At the HSE06@PBE level, LiPS3 (C2/m) (+2% uniaxial strain along [010]) shows a calculated minimum direct energy gap of 3.208 eV.
At the HSE06@PBE level, triclinic Zr2N2O (P1, triclinic) (-4.5% [001] uniaxial strain) shows a calculated minimum direct energy gap of 3.135 eV.
According to RPBE, hexagonal ZnSe (P6_3mc, hexagonal) (in the ZnS lattice) has a calculated minimum direct energy gap of 2.189 eV. Experimentally, unstrained ZnSe (F-43m) has a band gap of 2.58 eV (298 K, direct).
At the DFT (r2SCAN) level, Ruddlesden-Popper Sr2TiO4 (under 4 GPa pressure) shows a calculated minimum direct energy gap of 2.699 eV.
According to GW (G₀W₀@PBE), orthorhombic YGaAlN3 (Imm2, orthorhombic) has a calculated minimum direct energy gap of 2.151 eV.
At the HSE03 level, In2Si2O7 (Fd-3m) (at 6 GPa) shows a calculated minimum direct energy gap of 4.138 eV.
According to DFT (PBEsol), SnSi2O6 (C222) (+2% uniaxial strain along [010]) has a calculated minimum direct energy gap of 3.271 eV.
At the GW (G₀W₀@PBE) level, orthorhombic ordered Hf0.5Zr0.5O2 (Pmmn, orthorhombic) shows a calculated minimum direct energy gap of 5.851 eV.
According to HSE06@PBE, alpha-CsCl ((110) in-plane biaxial strain of +1.5%) has a calculated minimum direct energy gap of 6.183 eV. As measured, unstrained CsCl (Pm-3m) has a band gap of 8.3 eV.
According to DFT (PBE), rhombohedral BaSrOS (R3m, rhombohedral) has a calculated minimum direct energy gap of 2.495 eV.
At the HSE06@PBE level, hexagonal MoSeTe (P-6m2, hexagonal) ((0001) in-plane biaxial strain of -3%) shows a calculated minimum direct energy gap of 1.373 eV.
According to PBE0, hexagonal ordered W0.5Mo0.5S2 (P-6m2, hexagonal) has a calculated minimum direct energy gap of 2.855 eV. In the lab, W0.5Mo0.5S2 (alloy, P63/mmc) shows a smallest direct gap of 1.85 eV (photoluminescence).
According to GFN1-xTB (tight binding), trigonal ordered MoS0.75Se1.25 (P3m1, trigonal) ((0001) in-plane biaxial strain of -0.8%) (remark: doubtful: it relaxed to a cell whose proportions differ from the given one's by over 8%) has a calculated minimum direct energy gap of 0.775 eV.
According to HSE06@PBE, orthorhombic ordered In0.25Al0.75P0.5As0.5 (Pmm2, orthorhombic) (+1.6% [100] uniaxial strain) has a calculated minimum direct energy gap of 2.081 eV.
At the DFT (PBE) level, NaYC2O6 (C2) (+1.6% uniaxial strain along [100], other dimensions held) shows a calculated minimum direct energy gap of 4.624 eV.
At the HSE06@PBE level, cubic Pb2SnZrO6 (Fm-3m, cubic) shows a calculated minimum direct energy gap of 3.675 eV.
According to DFT (PBEsol), a 2D sheet of PbFI (under an in-plane biaxial strain of +1.5%) has a calculated minimum direct energy gap of 2.652 eV.
According to GW (G₀W₀@PBE), rhombohedral ordered CaHf0.5Zr0.5S3 (R3, rhombohedral) has a calculated minimum direct energy gap of 2.662 eV.
According to PBE0@PBE, triclinic Na4SnO4 (P-1, triclinic) (-2% [001] uniaxial strain) has a calculated minimum direct energy gap of 4.402 eV.
According to HSE06@PBE, rhombohedral ordered Cd0.5Zn0.5Se (R3m, rhombohedral) ((0001) in-plane biaxial strain of +1.5%) has a calculated minimum direct energy gap of 1.574 eV. Measurements on unstrained Cd0.5Zn0.5Se (alloy, F-43m) find a band gap of 2.1 eV (experimental value quoted from Adachi's 2009 compilation).
According to DFT (r2SCAN), orthorhombic ordered Cd0.8Zn0.2Te (Imm2, orthorhombic) ((001) in-plane biaxial strain of -3%) has a calculated minimum direct energy gap of 1.184 eV. Experimentally, unstrained Cd0.8Zn0.2Te (alloy, F-43m) has a band gap of 1.57 eV (300 K, optical transmission cut-on).
According to GW (G₀W₀@PBE), BCT-ZnO ((001) in-plane biaxial strain of +3%) has a calculated minimum direct energy gap of 1.698 eV. In experiments on unstrained ZnO (wurtzite, P63mc), the band gap is 3.2 eV.
According to SCAN, orthorhombic Ba2SrTi3O9 (Pmm2, orthorhombic) has a calculated minimum direct energy gap of 2.589 eV.
At the PBE+rVV10L level, rhombohedral ordered Sc0.6In0.4N (R-3m, rhombohedral) ((0001) in-plane biaxial strain of +1.5%) shows a calculated minimum direct energy gap of 1.950 eV.